Calculated properties

1. Ba1 Ca2 O3 in Cmcm, #63: DFT-r2SCAN density 4.23 g/cm³, cohesive energy 5.14 eV/atom
2. K2AuBi in Cmcm, (100) surface: r²SCAN+rVV10 surface energy 0.28 J/m2
3. LuFeSi2 in Cmcm: DFT-r2SCAN magnetic moment 0.00 μB/atom
4. As2 Cd1 Rb1 Ti1 in Pbcm, #57: DFT-r2SCAN formation energy -0.54 eV/atom
5. Pt1 Te1 in R3̄m, #166: DFT-r2SCAN volume 24.6 Å³/atom [experiment: volume = 22.65 Å³/atom (diffraction)]
6. Mn1 O6 S1 Sr1 in Pnma, #62: r²SCAN+U volume 13.9 Å³/atom
7. Al1 O6 Sc1 Y2 in P2₁/c, #14: DFT-r2SCAN shear modulus 105 GPa, Young's modulus 267 GPa
8. Ag2ZnSn in P4/mmm, (103) surface: r²SCAN+rVV10 surface energy 0.79 J/m2